Computed values

When Ca3SiO (space group Imma) is calculated with r2SCAN, the lattice parameter a is 6.635 Å, the cell length b is 9.389 Å and the unit-cell parameter c is 6.659 Å. Experimentally, Ca3SiO (Imma) has a = 6.668, b = 9.43, c = 6.668 Å (single crystal, 295 K, single-crystal XRD, on the paper's own axes).
We ran PBEsol on the (10-11) surface plane of Ir3Co2 intermetallic (space group R-3m, No. 166) (t_film = 4.6 Å) (remark: doubtful) and found that its electronic density of states near the Fermi level (within about 0.2 eV) is 1.508 states/eV per atom.
When the (110) surface plane of niobium nitride (NbN) (space group I41md, No. 109) (t_film = 6.1 Å) is calculated with LAK, the E_vac − E_VBM is 3.01 eV.
When a neutral carbon-site vacancy (VC) (site 7 of 8) in ordered Hf0.625Ti0.375C (space group P1, No. 1) (48-atom supercell) is calculated with r2SCAN, the mean radial displacement of the defect's first coordination shell (positive outward) is 0.126 Å and the largest host-atom relaxation distance is 0.163 Å.
We ran TM on Ga4AlSb5 (space group F222) and found that its electronic density of states near the Fermi level (within about 0.4 eV) is 0.401 states/eV per atom.
When calcium palladium nitride (Ca4Pd2N) (space group I4/mmm, No. 139) is calculated with PBEsol, the B_0 is 52 GPa.
We ran HSE06 on the (100) surface plane of magnesium iridium silicide (Mg2Ir2Si) (space group P4/mbm, No. 127) (t_film = 6.1 Å) and found that its calculated band gap is 0.00 eV.
When an aluminum-for-mercury substitution (AlHg) in K2HgSiTe4 (space group I-42m, No. 121) (1 of 4 replaced) is calculated with MACE-MPA-0 (machine-learned potential), the substitution energy E_sub is -0.85 eV.
We ran SG4 on a neutral indium-site vacancy (VIn) (site 3 of 5) in strontium indium germanide (Sr2In7Ge) (space group P-4m2, No. 115) (30-atom supercell) and found that its electronic density of states near the Fermi level (within about 0.4 eV) is 0.408 states/eV per atom.
When Rb3OI (space group P63/mmc, No. 194) is calculated with MS-PBEl (remark: doubtful: it includes the strain energy of another functional's geometry), the heat of formation is -1.20 eV per atom.
When a neutral Li vacancy in LiGaO2 (space group I-42d) (32-atom cell, from the pure elements) is calculated with MACE-MPA-0+D3(BJ) (machine-learned potential), the formation energy is 4.66 eV.
We ran HSE06 on the (11-20) surface plane of NaLi4NBr2 (space group R-3m, No. 166) (t_film = 9.5 Å) and found that its calculated band gap is 2.12 eV.